PtIBr (space group P-1)
functional: HSE06
computed minimum direct band gap: 2.11 eV

MnTcI2Br4 (space group C2)
functional: r2SCAN+U
volume: 33.2 Å^3/atom

ZnBrCl (space group Pmm2)
functional: r2SCAN+rVV10
E_exf per unit area: 12.2 meV/Å²

cinnabar mercury telluride (space group P3121)
functional: HSE06 with spin-orbit coupling
E_g (HSE06+SOC): 0.90 eV
HSE06 spin-splitting energy ΔE at the VBM: 54 meV
Rashba parameter at the valence band maximum (HSE06): 0.68 eV Å
HSE06 share of the spin texture along one axis near the VBM: 41 %
HSE06 overall share of valence-band-edge spins along a single axis: 41 %
CB-edge spin splitting Δ_c from HSE06: 4 meV
experiment: HgTe (phase not stated): band gap = 0.0 eV (zero-gap material)

silver chloride (space group P63/mmc)
functional: PBE
enthalpy of formation: -0.47 eV/atom
experiment: AgCl (chlorargyrite, Fm-3m): formation enthalpy = -127.1 kJ/mol (298.15 K)

tetragonal thallium monoselenide
functional: HSE06
computed energy band gap: 0.48 eV
experiment: band gap = 0.75 eV (tetragonal)

MgInBr3 (space group Pnma)
functional: r2SCAN+rVV10
volume: 28.2 Å^3/atom
experiment: volume = 28.69 Å³/atom (diffraction)

copper(II) sulfide (space group Pa-3)
functional: PBE
theoretical density: 4.90 g cm⁻³
energy relative to competing phases: 115 meV/atom
E_coh: 3.38 eV/atom
experiment: CuS (P63/mmc): cohesive energy = 670.2 kJ/mol (standard enthalpy of atomisation at 298 K); CuS (covellite, P63/mmc): density = 4.6 g/cm³

TaNiBe (space group Cmcm)
functional: r2SCAN
largest atomic magnetic moment: 0.35 Bohr magnetons
saturation magnetisation μ_0M_s: 0.25 T
magnitude of the spin polarisation of the Fermi-level density of states: 22 %
E(lowest non-FM order) − E(FM): 4.8 meV per magnetic atom

Na6Ni3Sn7O20 (space group P-1)
functional: r2SCAN+U
volume: 12.9 Å^3/atom

Mn2VO4 (space group C2/m)
functional: r2SCAN
net spin moment: 0.00 Bohr magnetons per atom

CsKNiAs2 (space group Pmma)
functional: r2SCAN
theoretical density: 4.06 g cm⁻³
energy relative to competing phases: 33 meV/atom
E_coh: 2.91 eV/atom

Ba2NbSbO6 (space group R3)
functional: HSE06
computed minimum direct band gap: 3.69 eV

Co2O2(SO4)·3H2O (space group Cc), without spin polarization
functional: r2SCAN+rVV10
volume: 8.2 Å^3/atom

V3Co2Ni3Pt4 (space group I-4m2)
functional: r2SCAN
enthalpy of formation: -0.36 eV/atom

Li9Mn2N8 (space group Pmm2)
functional: PBE
largest atomic magnetic moment: 0.20 Bohr magnetons
saturation magnetisation μ_0M_s: 0.05 T
magnitude of the spin polarisation of the Fermi-level density of states: 79 %
E(lowest non-FM order) − E(FM): 6 meV per magnetic atom